Task: estimate the HISS result for the (11-20) surface of SrZn2F6 [P-31m] (8.0 Å film).
Answer: EA 2.49 eV

Task: estimate the M05 result for a neutral Ga-on-B antisite (site 2 of 5) in GaB5P6 [Cm] (24-atom cell).
Answer: calculated widest gap in the density of states around EF 1.839 eV and calculated energy separation between the highest filled and lowest empty states 1.839 eV

Task: estimate the EV93 result for the (111) facet of cubic EuTl3 [Pm-3m] (thickness t = 8.2 Å).
Answer: near-EF spin polarization 35.55 % and maximum atom-resolved spin moment 6.667 μ_B

Q: What does HSE06 give for a neutral Hf-on-Pt antisite in MgHfPtPd [F-43m] (32-atom cell, from the pure elements) (remark: doubtful: it includes the strain energy of another functional's geometry)?
A: The energy of formation is 4.43 eV.

Q: What does MACE-MPA-0 (machine-learned potential) give for a S atom occupying a Se lattice site (SSe) in triclinic La6As3TeSe2 [P-1] (1/6 substitution)?
A: The ΔE_sub is -0.10 eV.

Task: estimate the r2SCAN result for an I atom occupying a Te lattice site (ITe) (site 3 of 3) in triclinic Sc5GeTe5 [P-1] (1/15 substitution).
Answer: lattice constant a 5.817 Å, b-axis lattice constant 7.114 Å, cell length c 8.197 Å, avg. dopant–NN distance (5 neighbors) 3.098 Å and atomic volume change ΔΩ/Ω0 0.366 %

Task: estimate the HSE06 result for Mn substituting for Cr (site 2 of 4) in Ta3WCr8 [P3m1] (1 in 24).
Answer: DOS within ~0.4 eV of EF 0.631 states/eV per atom

Q: What does HSE06 give for a sheet of W2SeTe3 [P21/m] (2 layers)?
A: The EA is 3.41 eV.

Q: What does AM05 give for neutral antisite Pt on the Zn sublattice (PtZn) in tetragonal WPt6Zn [P4/mmm] (32-atom host supercell, chemical potentials taken from the elemental phases) (remark: doubtful: it includes the strain energy of another functional's geometry)?
A: The energy of formation is 1.48 eV.

Task: estimate the HSE06 result for a Hf atom occupying an Ag lattice site (HfAg) in orthorhombic Ag2O3 [Fdd2] (1/12 substitution).
Answer: calculated widest gap in the density of states around EF 1.639 eV and calculated energy separation between the highest filled and lowest empty states 0.000 eV

Q: What does SevenNet-l3i5 (machine-learned potential) give for neutral antisite Ga on the As sublattice (GaAs) (next to 4 Ga) in monoclinic Ga5AlAs2Sb4 [Cm] (36-atom host supercell, chemical potentials taken from the elemental phases)?
A: The energy of formation is 0.94 eV.

Q: What does PBEsol give for neutral antisite Zr on the Hf sublattice (ZrHf) in trigonal HfZrO [P3m1] (cell size N_atoms = 27)?
A: The DOS within ~0.4 eV of EF is 0.328 states/eV per atom.

Task: estimate the HSE06 result for the (010) facet of orthorhombic BaZnO2 [Pna2_1] (thickness t = 7.3 Å).
Answer: valence band maximum below the vacuum level 4.83 eV

Task: estimate the r2SCAN+D3(BJ) result for tungstenite (WS2) [P6_3/mmc].
Answer: direction-averaged hole mass mh (harmonic mean) 0.641 m_e
As measured, WS2 (single layer, P63/mmc) has a hole mass of 0.4 m_e (monolayer, film, 110 K, ARPES).

Task: estimate the rVV10 result for a sheet of IrSnS4 [P2/m] (1 layer).
Answer: DOS within ~0.2 eV of EF 0.937 states/eV per atom

Task: estimate the vdW-DF3-opt2 result for monoclinic Ca3Pt2Ga4 [C2/m].
Answer: DOS within ~0.4 eV of EF 0.508 states/eV per atom